Ta4GeP3 [#5] by GGA-PBEsol -> average volume per atom 16 Å3/atom
NdNi4Cd [#216] by GGA-PBEsol -> average volume per atom 14 Å3/atom
InAsS [#11] by r²SCAN -> average volume per atom 22 Å3/atom
RhPd5 [#123], -2% equibiaxial strain in (100) by HSE -> average volume per atom 14 Å3/atom
InAl5Sb6 [#21] by r²SCAN -> average volume per atom 30 Å3/atom
rock-salt CdO, -1.2% equibiaxial strain in (001) by MS-B86bl -> average volume per atom 13 Å3/atom [measured: unstrained CdO (Fm-3m): volume = 12.94 Å³/atom (diffraction)]
Cu2HgSnS4 [I-42m] by PBE0-1/3 -> average volume per atom 22 Å3/atom
CoNi2Ga3 [#123], at 8 GPa by HSE -> average volume per atom 11 Å3/atom
body-centered cubic Ta, -1% uniaxial strain parallel to [001] by PET-OMat-S (machine-learned potential) -> average volume per atom 18 Å3/atom [measured: unstrained Ta (Im-3m): volume = 18.06 Å³/atom (diffraction)]
Mg2Zr2Zn [I4/mmm] by N12 -> average volume per atom 20 Å3/atom
Cd2SnPbGe2P2As2 [#1], +0.8% equibiaxial strain in (100) by HSE -> average volume per atom 25 Å3/atom
SrRhGe3 [#107] by GGA-PBEsol -> average volume per atom 20 Å3/atom
MoAlB4 [P6/mmm] by DFT-LDA -> average volume per atom 8 Å3/atom
BeZn2Se3 [P3m1] by BEEF-vdW -> average volume per atom 22 Å3/atom
CaCo2Si2 [I4/mmm], +3% uniaxial strain along [110] by MACE-MPA-0 (machine-learned potential) -> average volume per atom 15 Å3/atom
InSb [#129] by DFT-LDA -> average volume per atom 27 Å3/atom [measured: InSb (F-43m): volume = 34.12 Å³/atom (diffraction)]